First-principles data

C8H4N2S2 in P21/c, at 3 GPa / vdW-DF-cx / theoretical minimum direct energy gap 2.784 eV
monoclinic ordered K₂Na₀.₅Li₀.₅BP₂ in No. 8, at 1 GPa / r2SCANh / theoretical minimum direct energy gap 2.808 eV / optical transition energy (median) 5.318 eV
monoclinic Al₈N₄AsP₃ in No. 8, +1.5% uniaxial strain along [010] / TPSSh / theoretical minimum direct energy gap 0.712 eV
monoclinic C₁₀H₄N₄S₄ in No. 14 / HSE06+D3 / theoretical minimum direct energy gap 2.506 eV [observed: optical gap = 2.61 eV (powder, diffuse reflectance)]
trigonal ordered In₀.₂₅Al₀.₇₅As₀.₂₅Sb₀.₇₅ in No. 156 / HSE06 / theoretical minimum direct energy gap 0.919 eV
Zn2HgTe3 in P1, -2.4% uniaxial strain along [001] / HSE06 / theoretical minimum direct energy gap 0.777 eV / total energy per atom referenced to zero strain 3.035 meV atom⁻¹ / uniaxial stress σ (positive in tension) -1.437 GPa
γ-InSe in No. 160 / r2SCAN+D3(BJ) / theoretical minimum direct energy gap 0.822 eV [observed: smallest direct gap = 1.35 eV (rhombohedral)]
orthorhombic GaO in No. 44 / HSE12s / theoretical minimum direct energy gap 2.915 eV
LuAgS2 in I41md, at 3 GPa / HSE06 / theoretical minimum direct energy gap 3.330 eV / hole effective mass (harmonic mean over directions) 0.482 m_e
monoclinic BaZrPbO₅ in No. 15, +1% biaxial strain in the (100) plane, other dimensions held / HSE06 / theoretical minimum direct energy gap 2.675 eV / total energy per atom referenced to zero strain 2.109 meV atom⁻¹ / mean in-plane stress σ_∥ (positive = tensile) 2.296 GPa
triclinic C₃Se₈ in No. 2, at 0.5 GPa / HSE06+D3(BJ) / theoretical minimum direct energy gap 2.020 eV
triclinic C₉H₆FeO₈ in No. 2, at 1 GPa / rVV10 / theoretical minimum direct energy gap 2.249 eV
epsilon-Bi₂O₃, +1% uniaxial strain along [100] / evGW0@PBEsol / theoretical minimum direct energy gap 3.196 eV / optical transition energy (median) 6.984 eV [observed: unstrained Bi2O3 (β, tetragonal, P-421c): band gap = 2.58 eV]
orthorhombic CO₂ in No. 60, at 2 GPa / LDA / theoretical minimum direct energy gap 6.691 eV
trigonal ScGaAl₂O₆ in No. 164 / PBE0 / theoretical minimum direct energy gap 5.944 eV
tetragonal CsLaTi₂O₆ in No. 123 / HSEsol / theoretical minimum direct energy gap 2.990 eV